DFT results

MnPdPtNi (#47) (keeping the MnCoPtNi lattice) was studied in GGA-PBE, where its Fermi-level density of states equals 0.915 states/eV per atom, its average Fermi velocity equals 3.247 10⁵ m/s, its spin polarization near EF equals 8.95 % and its largest atomic spin magnetic moment equals 3.429 μB.
Within GFN1-xTB (tight binding), 4H-Si is found to have an incompressibility of 83 GPa. When Si (Fd-3m) is measured, the bulk modulus is 97.83 GPa (single crystal, from single-crystal elastic constants).
Within MACE-MPA-0 (machine-learned potential), Li4Au2PbSn (#160) is found to have a modulus of rigidity (Hill average) of 19.50 GPa, a Hill-averaged Young's modulus of 51.91 GPa, a c11 of 95.07 GPa, a c12 of 35.78 GPa, a c13 of 26.58 GPa and a c33 of 92.94 GPa.
Within PET-OMAD-S (machine-learned potential), B2AsSb (#156) (ε_biax = -1.6% in the (0001) plane) is found to have a strain energy of 6.822 meV atom⁻¹ and a direction-averaged in-plane stress σip (positive for tension) of -4.467 GPa.
InGaAl2N4 (#156) (uniaxial strain ε = +1% along [0001]) was studied in GGA-PBE, where its mean lateral strain ε_lat equals -0.208 %.
GaAlO3 (R3) was studied in GGA-PBEsol, where its calculated band gap equals 3.6 eV. In the lab, GaAlO3 (alloy, R-3c) shows a band gap of 6.45 eV (film, XPS energy-loss onset).
Within GGA-PBE, Au4PbSnP4 (Amm2) is found to have an a of 11.32 Å, a lattice parameter b of 3.283 Å, a lattice constant c of 11.51 Å, a density ρ of 9.614 g/cc, an average nearest-neighbour interatomic distance of 2.411 Å and a minimum first-shell coordination distance d_min of Pb of 2.924 Å.
Within PET-OMat-S (machine-learned potential), ZnBiS (#62) is found to have a lowest Γ-point phonon frequency excluding acoustic modes (imaginary reported as negative) of -54.44 cm-1.
Within PET-MAD-S 1.6 (machine-learned potential), Mg3Zn3S5Se (#156) (uniaxial strain ε = -0.75% along [11-20]) is found to have a strain energy of 0.263 meV atom⁻¹ and an applied uniaxial stress (σ > 0 for tension) of -0.535 GPa.
Within MACE-MPA-0 (machine-learned potential), Au5Ga (R32) (+2% biaxial strain in the (11-20) plane) is found to have an atomic volume of 18 Å^3/atom.
Ti3Co3SnSi2 (P-62m) was studied in SCAN (remark: doubtful: it includes the strain energy of another functional's geometry), where its formation energy per atom equals -0.6 eV/atom.
InGa2BN4 (#156) was studied in PET-OMat-S (machine-learned potential), where its formation energy per atom equals -0.2 eV/atom.